{"compound": "YMgAu", "space_group": "P-62m", "method": "DFT (r2SCAN)", "atomic volume [A^3/atom]": 22.6}
{"compound": "Sc2IrSi2", "space_group": "C2/m, no. 12", "method": "DFT (r2SCAN)", "atomic volume [A^3/atom]": 17.0}
{"compound": "Y6CuZn5", "space_group": "Immm, no. 71", "method": "DFT (r2SCAN)", "atomic volume [A^3/atom]": 22.3}
{"compound": "La8MgCo4", "space_group": "C2/m", "method": "DFT (r2SCAN)", "atomic volume [A^3/atom]": 29.9}
{"compound": "V4O9", "space_group": "Cmmm", "method": "r²SCAN+U", "atomic volume [A^3/atom]": 12.5, "experiment": "V4O9 (Pnma): volume = 11.76 Å³/atom (diffraction)"}
{"compound": "YMn2Al2C", "space_group": "P4/mmm, no. 123", "method": "DFT (r2SCAN)", "atomic volume [A^3/atom]": 15.2}
{"compound": "Ni6Ga5", "space_group": "C2/m, no. 12", "method": "DFT (r2SCAN)", "atomic volume [A^3/atom]": 12.2}
{"compound": "CaIn2Te4", "space_group": "I422, no. 97", "method": "r²SCAN+rVV10", "atomic volume [A^3/atom]": 33.7}
{"compound": "RbLi3Zn4F12", "space_group": "Im-3, no. 204", "method": "DFT (r2SCAN)", "atomic volume [A^3/atom]": 11.2}
{"compound": "Ca2Pt4InSn3", "space_group": "P-4m2, no. 115", "method": "DFT (r2SCAN)", "atomic volume [A^3/atom]": 22.2}
{"compound": "Ba2AgTl3", "space_group": "Cm, no. 8", "method": "DFT (r2SCAN)", "atomic volume [A^3/atom]": 32.7}
{"compound": "Ca3Tl", "space_group": "Fm-3m, no. 225", "method": "DFT (r2SCAN)", "atomic volume [A^3/atom]": 32.6}
{"compound": "Ni12Pt3Cu", "space_group": "P4/mmm, no. 123", "method": "DFT (r2SCAN)", "atomic volume [A^3/atom]": 11.6}
{"compound": "NbV2Mo6", "space_group": "P-1, no. 2", "method": "DFT (r2SCAN)", "atomic volume [A^3/atom]": 15.3}
{"compound": "PmOI", "space_group": "P4/nmm, no. 129", "method": "r²SCAN+rVV10", "atomic volume [A^3/atom]": 25.0}
{"compound": "Ba2MnF6", "space_group": "I4/mmm, no. 139", "method": "r²SCAN+U", "atomic volume [A^3/atom]": 15.8}
{"compound": "BaIr2Zn", "space_group": "R3m", "method": "DFT (r2SCAN)", "atomic volume [A^3/atom]": 23.6}
{"compound": "BiNiNpO6", "space_group": "P-31c, no. 163", "method": "r²SCAN+U", "atomic volume [A^3/atom]": 13.7}
{"compound": "Y2Pd3GaSi4", "space_group": "P-4m2, no. 115", "method": "DFT (r2SCAN)", "atomic volume [A^3/atom]": 17.1}
{"compound": "Dy3NTe3", "space_group": "P21/c, no. 14", "method": "r²SCAN+rVV10", "atomic volume [A^3/atom]": 27.8}
{"compound": "Rb2NaCaF6", "space_group": "Fm-3m, no. 225", "method": "DFT (r2SCAN)", "atomic volume [A^3/atom]": 17.3}
{"compound": "ZrNbCo", "space_group": "Ima2, no. 46", "method": "DFT (r2SCAN)", "atomic volume [A^3/atom]": 16.6}
{"compound": "C12H32CaO19", "space_group": "C2, no. 5", "method": "r²SCAN+rVV10", "atomic volume [A^3/atom]": 7.8}
{"compound": "Rb6MnCl8", "space_group": "Fm-3m, no. 225", "method": "r²SCAN+U+rVV10", "atomic volume [A^3/atom]": 35.4}
{"compound": "La6Rh3P", "space_group": "P21/m, no. 11", "method": "DFT (r2SCAN)", "atomic volume [A^3/atom]": 28.9}
{"compound": "Tl2AgSn3S8", "space_group": "R3m", "method": "r²SCAN+rVV10", "atomic volume [A^3/atom]": 27.1}
{"compound": "Na3LiNiSeO6", "space_group": "C2, no. 5", "method": "r²SCAN+U", "atomic volume [A^3/atom]": 10.1}
{"compound": "Ba2In2O5", "space_group": "Pmm2", "method": "DFT (r2SCAN)", "atomic volume [A^3/atom]": 16.8, "experiment": "Ba2In2O5 (Ima2): volume = 16.97 Å³/atom (diffraction)"}
{"compound": "Ba2C2I", "space_group": "P-1, no. 2", "method": "r²SCAN+rVV10", "atomic volume [A^3/atom]": 30.1}
{"compound": "IrPdSb", "space_group": "P21/m, no. 11", "method": "DFT (r2SCAN)", "atomic volume [A^3/atom]": 17.7}
{"compound": "CuAg4", "space_group": "I4/mmm", "method": "DFT (r2SCAN)", "atomic volume [A^3/atom]": 16.1}
{"compound": "Na2Ag2PuSe4", "space_group": "C2/m, no. 12", "method": "DFT (r2SCAN)", "atomic volume [A^3/atom]": 24.3}